DFT results

| Formula | Space group | Case | Functional | Calculated smallest direct gap [eV] | lab value |
|---|---|---|---|---|---|
| In₃Al₂P₂As₃ (11-20) surface | R3m, #160 | 6.2 Å film | r²SCAN | 0.959 | - |
| Cd₄SSe₃ | Cm, #8 | - | HSE06@PBE | 1.387 | - |
| Zn₄S₃Se (11-20) surface | P3m1, #156 | 3.8 Å film | HSE06 | 4.173 | - |
| Ag4GeCS6 | Cm | - | HSE06 | 1.437 | - |
| GeSiO4 | Cmmm | - | PBE | 2.736 | - |
| silver indium chloride (AgInCl₄) | C2/m, #12 | - | HSE06 | 3.321 | - |
| W₂Mo₂S₇Se | Pm, #6 | ultrathin sheet, 1 layer | PBE0@PBE | 3.042 | - |
| β-gallium sesquiselenide (010) surface | - | 17.5 Å film | HSE06@PBE | 2.156 | bulk Ga2Se3 (Cc): band gap 2.28 eV (optical absorption edge) |
| Sc2GaN3 | I4/mmm | (001) surface, 19.7 Å film | LDA | 0.161 | - |
| zinc metaphosphate (ZnP₂O₆) | C2/c, #15 | - | PBE | 4.640 | - |
| orthorhombic ZnGeN2 | Pna21 | (010) surface, 9.6 Å film | PBEsol | 1.664 | bulk ZnGeN2 (Pna21): band gap 3.3 eV (approximate value) |
| cadmium zinc chloride (CdZnCl₄) | C2/m, #12 | ultrathin sheet, 1 layer | HSE06@PBE | 5.516 | - |
| thallium bismuth disulfide (TlBiS₂) | R-3m, #166 | (11-20)-oriented surface, 4.2 Å film | PBE | 2.118 | bulk TlBiS2 (R-3m): band gap 0.4 eV |
| aluminum yttrium oxide (AlYO₃) | P3m1, #156 | (11-20)-oriented surface, 9.9 Å film | HSE06@PBE | 4.426 | - |
| InGaSe2 | C2/m | sheet, 1 layer | HSE06@PBE | 2.165 | - |
| barium tungsten oxide (BaWO₄) | I4₁/amd, #141 | (110)-oriented surface, 5.7 Å film | HSE06@PBE | 6.201 | - |
| Cd2Hg2S3Se | P3m1 | (11-20) surface, 8.5 Å film | PBE | 1.239 | - |
| magnesium lead oxide (MgPbO₂) | P4mm, #99 | ultrathin sheet, 4 layers | LDA | 1.960 | - |
| tungsten molybdenum telluride (WMoTe₄) | Pmma, #51 | ultrathin sheet, 1 layer | revTPSS | 1.127 | - |
| silicon(IV) oxide (SiO₂) | - | (001) slab, about 9 Å thick | PBE | 3.756 | - |
| Ge₂SSe | P2₁/m, #11 | ultrathin sheet, 4 layers | HSE06@PBE | 1.749 | bulk Ge2SSe (alloy, Pnma): smallest direct gap 1.38 eV (polarised absorption and photoreflectance) |
| beta-platinous iodide (001) surface | - | 10.0 Å film | HSE06@PBE | 1.301 | - |
| wurtzite zinc monoselenide (10-10) surface | - | 13.8 Å film | HSEsol | 2.677 | bulk ZnSe (wurtzite, P63mc): band gap 2.83 eV (300 K) |
| Al₂AsBi | P3m1, #156 | - | HSE06 | 0.213 | - |